Simulation summary

compound  space group  system  functional  remark  result  experiment
orthorhombic In5GaP3As3  Pmm2, no. 25  -  r²SCAN  -  calculated widest gap in the density of states around EF 0.541 eV; calculated energy separation between the highest filled and lowest empty states 0.541 eV  -
rhombohedral Ga3B2P3Sb2(11-20)  R3m, no. 160  3.8-Å-thick slab  PBEsol  -  calculated energy band gap 1.13 eV  -
Al6As5Sb  Pmm2  neutral Sb interstitial, 48-atom cell, from the pure elements  N12  doubtful: it includes the strain energy of another functional's geometry  defect formation enthalpy ΔHf 3.16 eV  -
Ag3SiF7  Cm  Au substituting for Ag (3-fold site), 1 in 9  DD-RSH-CAM  -  calculated widest gap in the density of states around EF 5.060 eV; calculated energy separation between the highest filled and lowest empty states 5.060 eV  -
orthorhombic Ag2CdSiS2Se2  Fmm2, no. 42  -  HSE06  -  lattice parameter a 7.959 Å; cell length b 8.170 Å; c-axis length 11.89 Å; mass density 4.966 g/cm^3; ⟨dNN⟩ 2.339 Å; minimum nearest-neighbour distance 2.143 Å  -
monoclinic Na4MgSi2Se6  C2, no. 5  -  HISS  -  calculated widest gap in the density of states around EF 4.156 eV; calculated energy separation between the highest filled and lowest empty states 4.156 eV  band gap 2.85 eV (UV-vis-NIR diffuse reflectance)
tetragonal PdZn3(100)  I4/mmm, no. 139  9.2-Å-thick slab  r²SCAN  -  γ_surf 1.43 J/m2  -
tetragonal IrPdNi4Ge4Si2  I4mm, no. 107  -  vdW-DF-cx  -  E_f -0.23 eV/atom  -
tetragonal Ni2ZrGe2  P4/nmm, no. 129  Ga_Ge (5-fold site), 1 out of 16  rMS-RPBEl  doubtful: it includes the strain energy of another functional's geometry  energy of substitution 0.55 eV  -
hexagonal Zr3Pt2AuAl3  P-62m, no. 189  -  r²SCAN  -  average DOS within approximately ±0.2 eV of the Fermi level 0.461 states/eV per atom  -
tetragonal PtPdAuGa  P4mm, no. 99  -  HSE12s  -  atomic volume 15.3 Å³ per atom  -
orthorhombic yttrium nickelate perovskite(001)  -  5.1-Å-thick slab  r2SCAN+rVV10  -  net spin moment 0.20 μ_B/atom  -
triclinic Sn2SiGeS4Se4  P-1, no. 2  -  LDA  doubtful: it includes the strain energy of another functional's geometry  E_f -0.39 eV/atom  -
monoclinic CsAgTeS3  P21/c, no. 14  Mg_Ag, 1 out of 4  TASK  -  maximum site-projected spin moment 0.109 Bohr magnetons  -
triclinic HfSc8Ge3N3  P1, no. 1  two dopants in close proximity  PBEsol  -  average DOS within approximately ±0.4 eV of the Fermi level 0.657 states/eV per atom  -
LiZrCu4  F-43m  -  LDA  -  average DOS within approximately ±0.4 eV of the Fermi level 0.543 states/eV per atom  -
rhombohedral Rh3Cu5  R-3m, no. 166  neutral V_Cu (site 1 of 3), supercell of 32 atoms  r²SCAN  -  average nearest-neighbor outward relaxation at the defect site -0.026 Å; largest displacement of a host atom 0.031 Å  -
monoclinic Mg6SeS5  Pm, no. 6  -  AM05  -  conduction-band effective mass 0.25 m_e  -
hexagonal Ca2Pd6As3(10-10)  P-62m, no. 189  18.9-Å-thick slab  HSE06  -  average DOS within approximately ±0.2 eV of the Fermi level 0.214 states/eV per atom  -
tetragonal CrPdAu2  P4/mmm, no. 123  neutral Au_Cr, supercell of 32 atoms  PBEsol  -  average nearest-neighbor outward relaxation at the defect site 0.033 Å; largest displacement of a host atom 0.034 Å  -
hexagonal Ti2Cu3Si(10-10)  P63/mmc, no. 194  4.2-Å-thick slab  PBEsol  -  net spin moment 0.47 μ_B/atom  -
bcc strontium(111)  -  5.4-Å-thick slab  r²SCAN  -  work function 2.27 eV  Sr (Fm-3m): work function 2.76 eV
MgC2  P42/mnm  Re substituting for Mg, 1 in 16  r²SCAN  doubtful: two programs disagree under PBEsol  maximum site-projected spin moment 0.535 Bohr magnetons  -
tetragonal Pd2NiAu  P4/mmm, no. 123  -  PBEsol  doubtful: the average over energy may be far from the value at the Fermi level itself, and can even change the other way  spin polarization P close to the Fermi level -49.09 %  -
Mg2CuInS4  I-42m  Cd substituting for Cu, 1 in 4  HSE06  -  calculated widest gap in the density of states around EF 2.010 eV; calculated energy separation between the highest filled and lowest empty states 0.000 eV  -
ScPb2BiO6  P21/c  Ge substituting for Bi, 1 in 4  r2SCAN+rVV10  -  calculated widest gap in the density of states around EF 1.479 eV; calculated energy separation between the highest filled and lowest empty states 0.000 eV  -
tetragonal V2NiCu(110)  P4/mmm, no. 123  3.5-Å-thick slab  PBEsol  -  average DOS within approximately ±0.2 eV of the Fermi level 1.698 states/eV per atom  -
2H-TaS2  P63/mmc  Zr substituting for Ta, 1 in 8  HSE06+D3(BJ)  doubtful: the cells may differ in a second way, such as a distortion that only some of them made, so their differences needn't come from the stated change  average DOS within approximately ±0.4 eV of the Fermi level 0.378 states/eV per atom  -
tetragonal HfPd14Ag  P4/mmm, no. 123  neutral Hf_Pd (site 2 of 5), supercell of 32 atoms  PBEsol  doubtful  average DOS within approximately ±0.4 eV of the Fermi level 0.967 states/eV per atom  -
Ba3Au2Ge4  C2/m  neutral Ge vacancy (next to 2 Au and 1 Ge), 27-atom cell  r²SCAN  -  average nearest-neighbor outward relaxation at the defect site 0.248 Å; largest displacement of a host atom 0.375 Å  -
tetragonal Li2HgSiSe4(100)  I-42m, no. 121  11.4-Å-thick slab  HSE06  -  ionization energy 5.63 eV  -
orthorhombic Tl3AgAl2F10  Pmm2, no. 25  -  vdW-DF3-opt1  doubtful: the cell and its end members may not have kept one structure  ΔH_mix relative to Tl2AlF5 (I4mm) and Ag2AlF5 (I4mm) 11.32 meV per atom  -